First-principles data

compound  symmetry  case  method  remark  formation energy per atom [eV per atom]  measured
Pt3Se4S2  #146  -  DFT-PBEsol  -  -0.41  -
Ga7Al5C3  #1  -  DFT-PBE  -  0.30  -
NiPtGeSi  #31  -  PET-OMat-S (machine-learned potential)  -  -0.44  -
NaLiGe2Si2N6  Cm  -  DFT (LDA)  -  -1.11  -
Ti5C2N3  #139  -  DFT-PBEsol  -  -1.57  -
SnPb4Se4Te  #160  -  vdW-DF2  doubtful: it includes the strain energy of another functional's geometry  -0.48  -
WGeSi  #107  -  DFT-PBEsol  -  -0.22  -
WAg4O4  #139  -  revTPSS  doubtful: it includes the strain energy of another functional's geometry  -0.56  -
Bi2O2S  I4/mmm  -  PBE+D3  -  -0.98  -
Sn2S3Se  #166  -  DFT-PBE  -  -0.32  -
GaLuB4  #65  -  DFT-PBEsol  -  -0.31  -
pyrite-type NiS2  #205  -  DFT-PBE  doubtful: it includes the strain energy of another functional's geometry  -0.26  formation enthalpy = -131.4 kJ/mol (298 K)
Ag2As2S3Te2Se  #8  -  DFT (LDA)  -  0.02  -
GeSiN2O  #9  -  DFT-PBEsol  -  -1.22  -
Ga2In4P3Sb3  #5  -  PET-MAD-S 1.6 (machine-learned potential)  -  -0.28  -
PtAs2  P-3m1  -  DFT-PBE  -  -0.19  PtAs2 (Pa-3): formation enthalpy = -176 kJ/mol (give or take 0.051, at 298 K, from decomposition pressures by torsion effusion)
double perovskite MoZnBa2O6  -  -  DFT (r2SCAN)  doubtful: it includes the strain energy of another functional's geometry  -2.59  -
GeSb2S2Te2  #160  -  rev-vdW-DF2  -  -0.22  -
CdNa2Si  #216  -  DFT (r2SCAN)  -  -0.01  -
Ga3As2Sb  Imm2  -  AM05  doubtful: it includes the strain energy of another functional's geometry  -0.26  -
AlScLu5LaO12  #8  -  MACE-MPA-0+D3(BJ) (machine-learned potential)  -  -3.73  -
SnSSe  P21/m  sheet, 1 layer  PET-MAD-S 1.6+D3(BJ) (machine-learned potential)  -  -0.44  -
NbAs2  #12  -  PET-OMAD-S+D3(BJ) (machine-learned potential)  -  -0.61  -
tetragonal CsHF2  -  -  DFT-PBEsol  -  -2.33  formation enthalpy = -923.8 kJ/mol (single crystal, 298 K)
Ca4SiBr4  #215  -  DFT (LDA)  -  -1.49  -
Zn4TeS2Se  #6  -  DFT-PBEsol  -  -0.62  -
GaIn3Te4  #121  -  DFT (LDA)  -  -0.24  -
Ga2In6Se6TeS  -  atomically thin sheet  MACE-MPA-0 (machine-learned potential)  -  -0.52  -
In4Ga4P2Sb3As3  C2  -  DFT-PBE  -  -0.19  -
SnPb3S4  #123  -  DFT-PBE  -  -0.50  -
SnGeSi2O8  #71  -  AM05  doubtful: it includes the strain energy of another functional's geometry  -2.05  -
CsCl-type AuMg  -  -  DFT (LDA)  -  -0.66  -